According to PET-OMat-S (machine-learned potential), SrSi2-type barium disilicide (remark: without LO-TO splitting) has a maximum zone-center phonon frequency (no LO-TO splitting) of 330 cm⁻¹. Measurements on BaSi2 (orthorhombic, Pnma) find a highest zone-centre phonon of 486 cm⁻¹ (film, Raman microscopy).
At the r2SCAN level, IrPt in R-3m (-1.5% biaxial strain in the (10-10) plane) (remark: without LO-TO splitting) shows a maximum zone-center phonon frequency (no LO-TO splitting) of 212 cm⁻¹.
At the r2SCAN level, GeO$_{6}$Si$_{2}$ in C2 (+2% uniaxial strain along [001]) (remark: without LO-TO splitting) shows a maximum zone-center phonon frequency (no LO-TO splitting) of 1125 cm⁻¹.
At the MACE-MPA-0 (machine-learned potential) level, β-LiAl in Fd-3m (+2% biaxial strain in the (111) plane, other dimensions held) (remark: without LO-TO splitting) shows a maximum zone-center phonon frequency (no LO-TO splitting) of 355 cm⁻¹.
At the PBE level, altaite (lead telluride) (+2.4% uniaxial strain along [001]) (remark: without LO-TO splitting) shows a maximum zone-center phonon frequency (no LO-TO splitting) of 42 cm⁻¹. When unstrained PbTe (rock salt, Fm-3m) is measured, the highest zone-centre phonon is 18 cm⁻¹ (5 K, optical spectroscopy).
According to PBE, In$_{2}$GaAs$_{3}$ (indium gallium arsenide) in Imm2 (+2.25% shear strain between [001] and [100]) (remark: without LO-TO splitting) has a maximum zone-center phonon frequency (no LO-TO splitting) of 235 cm⁻¹.
At the PBEsol level, In$_{4}$ScAlN$_{6}$ (indium scandium aluminum nitride) in P3m1 (at 5 GPa) (remark: without LO-TO splitting) shows a maximum zone-center phonon frequency (no LO-TO splitting) of 766 cm⁻¹.
According to r2SCAN, K2Se3 in Cmc21 (remark: without LO-TO splitting) has a maximum zone-center phonon frequency (no LO-TO splitting) of 250 cm⁻¹.
According to PBE+D3(BJ), SnAl2 in P-3m1 (remark: without LO-TO splitting) has a maximum zone-center phonon frequency (no LO-TO splitting) of 293 cm⁻¹.
At the PBE level, zinc-blende SiGe in F-43m (+2.4% biaxial strain in the (110) plane) (remark: without LO-TO splitting) shows a maximum zone-center phonon frequency (no LO-TO splitting) of 391 cm⁻¹. Measurements on Si0.5Ge0.5 (diamond-type random alloy, Fd-3m) find a highest zone-centre phonon of 490 cm⁻¹ (film, 300 K, Raman scattering).
At the PET-OMat-S (machine-learned potential) level, ordered CuCl$_{0.5}$Br$_{0.5}$ in Amm2 (remark: without LO-TO splitting) shows a maximum zone-center phonon frequency (no LO-TO splitting) of 185 cm⁻¹.
At the PET-MAD-S 1.6 (machine-learned potential) level, a two-dimensional crystal of tungsten disulfide (+2% biaxial strain in its plane) (remark: without LO-TO splitting) shows a maximum zone-center phonon frequency (no LO-TO splitting) of 410 cm⁻¹.
According to PET-OMAD-S+D3(BJ) (machine-learned potential), Ga$_{2}$AlAs$_{3}$ (gallium aluminum arsenide) in P3m1 (+3% biaxial strain in the (0001) plane) (remark: without LO-TO splitting) has a maximum zone-center phonon frequency (no LO-TO splitting) of 361 cm⁻¹.
At the PBEsol level, NiAg intermetallic in R$\bar{3}$m (remark: without LO-TO splitting) shows a maximum zone-center phonon frequency (no LO-TO splitting) of 264 cm⁻¹.
According to vdW-DF2, Li$_{3}$Ag intermetallic in Fm$\bar{3}$m (remark: without LO-TO splitting) has a maximum zone-center phonon frequency (no LO-TO splitting) of 364 cm⁻¹.
At the PBE level, As$_{2}$GaIn$_{2}$Sb in P$\bar{3}$m1 (-0.8% biaxial strain in the (0001) plane) (remark: without LO-TO splitting) shows a maximum zone-center phonon frequency (no LO-TO splitting) of 132 cm⁻¹.
At the PET-OMat-S+D3(BJ) (machine-learned potential) level, wurtzite zinc sulfide (+1.5% uniaxial strain along [0001]) (remark: without LO-TO splitting) shows a maximum zone-center phonon frequency (no LO-TO splitting) of 329 cm⁻¹. Experiment gives unstrained ZnS (F-43m) a highest zone-centre phonon of 278 cm⁻¹ (at 16 K, by Raman scattering).
At the PBEsol level, cobalt(II) fluoride in P4$_{2}$/mnm (+0.8% biaxial strain in the (001) plane) (remark: without LO-TO splitting) shows a maximum zone-center phonon frequency (no LO-TO splitting) of 454 cm⁻¹.
According to MACE-MPA-0 (machine-learned potential), ScInGa$_{2}$O$_{6}$ (scandium indium gallium oxide) in R3 (remark: without LO-TO splitting) has a maximum zone-center phonon frequency (no LO-TO splitting) of 613 cm⁻¹.
According to PBE, AlGaNP in R3m (remark: without LO-TO splitting) has a maximum zone-center phonon frequency (no LO-TO splitting) of 653 cm⁻¹.
According to PBE, CoTi in Pm-3m (remark: without LO-TO splitting) has a maximum zone-center phonon frequency (no LO-TO splitting) of 229 cm⁻¹.
At the SevenNet-l3i5 (machine-learned potential) level, Pb$_{3}$In$_{2}$O$_{6}$ (lead indium oxide) in I4/mmm (remark: without LO-TO splitting) shows a maximum zone-center phonon frequency (no LO-TO splitting) of 549 cm⁻¹.
According to PBE, magnesium germanium nitride in P3m1 (+2.25% shear strain between [1-100] and [0001]) (remark: without LO-TO splitting) has a maximum zone-center phonon frequency (no LO-TO splitting) of 794 cm⁻¹.
According to PBE, α-quartz SiO2 in P3121 (-1% biaxial strain in the (0001) plane) (remark: without LO-TO splitting) has a maximum zone-center phonon frequency (no LO-TO splitting) of 1134 cm⁻¹. Measurements on unstrained SiO2 (P3221) find a highest zone-centre phonon of 1157 cm⁻¹ (1.5 K, infrared reflectivity fit).